Calculated properties

barium vanadium nitride (BaVN₂) (Cmce, orthorhombic)
functional: r²SCAN
V/N: 16.5 Å3/atom

Pb₂SiSe₄ (P2₁/c, monoclinic)
functional: r²SCAN+rVV10
V/N: 28.4 Å3/atom
experiment: volume 27.97 Å³/atom (diffraction)

gold gallium selenide (AuGaSe₂) (I4̄2d, tetragonal)
functional: r²SCAN+rVV10
V/N: 24.2 Å3/atom

TaVO5 (Pnma)
functional: r²SCAN
V/N: 16.4 Å3/atom
experiment: volume 16.19 Å³/atom (diffraction)